Simulation summary

Calculations on Hf substituting for Pt (next to 12 Pt) in Pt7Cu (Fm-3m) (1 in 28) with BLYP yield a DOS within ~0.4 eV of E_F of 1.049 states/eV per atom.
Calculations on the (11-20) surface of delafossite PdCoO2 (R-3m) (8.4 Å film) with BEEF-vdW yield a DOS within ~0.2 eV of E_F of 0.455 states/eV per atom, a degree of spin polarisation around E_F of -25.24 % and a largest atomic spin magnetic moment of 1.452 μB.
Calculations on the (11-20) face of Cu3 P2 Y1 (P-3m1) (7.9 Å film) with HSE yield an ionization potential of 3.8 eV.
With WC, we obtain for CaB2SnO6 (R-3) a volume of 11 Å^3/atom. Measurements on CaB2SnO6 (R-3) find a volume of 10.96 Å³/atom (diffraction).
Calculations on Al2 Cu1 Pt3 Ru1 (I4mm) with r²SCAN yield a DOS within ~0.4 eV of E_F of 0.665 states/eV per atom and a ΔE_mix vs. I4mm RuCu4Al2 and I4mm RuPt4Al2 of -122.5 meV per atom.
Calculations on the (100) face of Ge4 La1 Sr1 (I-4m2) (9.0 Å film) with HSE (remark: doubtful: it includes the strain energy of another functional's geometry) yield a surface energy per unit area of 0.8 J/m2.
Calculations on MnAlSi (I4mm) with rVV10 yield a lowest Γ-point phonon frequency excluding acoustic modes (imaginary reported as negative) of 297.9 cm⁻¹.
With SOGGA, we obtain for the (101) face of Mg1 S4 Y8 (I4/m) (7.3 Å film) (remark: doubtful: it includes the strain energy of another functional's geometry) a surface energy per unit area of 1.3 J/m2.
Calculations on a substitutional Nb impurity at the Zn site in stannite Cu2ZnGeS4 (I-42m) (1 in 5) with HSE (remark: doubtful: it includes the strain energy of another functional's geometry) yield a ΔE_sub of 2.1 eV.
Calculations on the (100) face of ordered Mg0.25Zn0.75O (I4/mmm) (4.3 Å film) with MACE-MPA-0 (machine-learned potential) yield a surface energy per unit area of 0.7 J/m2.
With HSE, we obtain for a substitutional Zn impurity at the Ge site in Co1 Ge2 Ni5 (Pbam) (1 in 8) a DOS within ~0.4 eV of E_F of 0.235 states/eV per atom, a degree of spin polarisation around E_F of 29.01 %, a net spin magnetization integrated over the cell of 13.98 μB and a largest atomic spin magnetic moment of 1.895 μB.
With GGA-PBEsol, we obtain for the (10-11) face of K1 O3 Ru1 (R-3m) (17.9 Å film) a work function Φ of 3.3 eV.